Simulation summary

## indium monotelluride in P6_3/mmc
PBE+D3(BJ) results
volume: 35.4 Å³/atom
observed: InTe (Fm-3m): volume 29.22 Å³/atom (diffraction)

## Ga4Sc2AlInO12 in P1
r²SCAN results
volume: 11.4 Å³/atom

## Mg3TeO6 in R-3
MACE-MPA-0 (machine-learned potential) results
volume: 11.4 Å³/atom

## CsRbSnBr6 (cesium rubidium tin bromide) in F-43m
GGA-PBEsol results
volume: 34.2 Å³/atom

## TiNbO4 (titanium niobium oxide) in I-4m2
MACE-MPA-0 (machine-learned potential) results
volume: 12.5 Å³/atom

## In2Ga2SbP3 in R3m
GGA-PBE results
volume: 25.9 Å³/atom

## Pb2ZrHfO6 (lead zirconium hafnium oxide) in I4/m
SevenNet-0 (machine-learned potential) results
volume: 14.4 Å³/atom

## bismuth oxysulfide in I4/mmm
MACE-MPA-0 (machine-learned potential) results
volume: 17.9 Å³/atom

## Zr3VC2N2 in C2/m
MACE-MPA-0 (machine-learned potential) results
volume: 11.6 Å³/atom

## Ge2SiN4 in R3m
GGA-PBE results
volume: 9.6 Å³/atom

## wulfenite (lead molybdate)
PET-MAD-S 1.6 (machine-learned potential) results
volume: 14.9 Å³/atom
observed: volume 14.90 Å³/atom (diffraction)

## SiSn in P63mc
r2SCAN+D3(BJ) results
volume: 26.9 Å³/atom

## HgMgZn4S4Se2 in Cm
r²SCAN results
volume: 22.1 Å³/atom

## ZrGe2SiO8 in Pmmm
AM05 results
volume: 10.2 Å³/atom

## ScPdZnAl in F-43m
GGA-PBE results
volume: 16.3 Å³/atom

## Sr in Im-3m
PBE+D4 results
volume: 55.8 Å³/atom
observed: Sr (Fm-3m): volume 56.32 Å³/atom (diffraction)

## Pd3PtSiGe3 in Imm2
r²SCAN results
volume: 15.4 Å³/atom

## cobalt in Fm-3m
LDA results
volume: 10.2 Å³/atom
observed: volume 11.13 Å³/atom (diffraction)

## CeZrO2S2 in R3m
SevenNet-l3i5+D3(BJ) (machine-learned potential) results
volume: 19.2 Å³/atom

## Cs2PbSnI5Br in Pmmm
GGA-PBEsol results
volume: 46.2 Å³/atom

## ordered Mg0.5Cd0.5S in P4/mmm
r²SCAN results
volume: 19.1 Å³/atom

## CdCl2 in P-4m2
r2SCAN+rVV10 results
volume: 27.4 Å³/atom
observed: CdCl2 (R-3m): volume 24.94 Å³/atom (diffraction)

## Zn2GeS4 in I-42m
PET-MAD-S 1.6 (machine-learned potential) results
volume: 21.3 Å³/atom

## Ni2AuSn in Cmcm
MACE-MPA-0 (machine-learned potential) results
volume: 14.8 Å³/atom

## cesium strontium bromide in Cm
GGA-PBEsol results
volume: 41.5 Å³/atom

## TiVGeSi3 in C2
GGA-PBE results
volume: 13.9 Å³/atom

## ordered Zn0.5Hg0.5Te in Cm
Stillinger-Weber (force field) results
volume: 30.9 Å³/atom

## CsCNS in Pnma
PET-OMAD-S+D3(BJ) (machine-learned potential) results
volume: 24.0 Å³/atom
observed: volume 26.31 Å³/atom (diffraction)

## cadmium pyrophosphate in C2/m
GGA-PBE results
volume: 13.0 Å³/atom
observed: Cd2P2O7 (P-1): volume 12.12 Å³/atom (292 K, diffraction)

## zinc-blende InP in F-43m
GGA-PBE results
volume: 26.3 Å³/atom
observed: volume 25.41 Å³/atom (diffraction)

## scandium aluminate in C2/m
GGA-PBEsol results
volume: 11.2 Å³/atom
observed: ScAlO3 (Pnma): volume 9.30 Å³/atom (diffraction)

## YSc3InN5 (yttrium scandium indium nitride) in Cm
SevenNet-0 (machine-learned potential) results
volume: 12.4 Å³/atom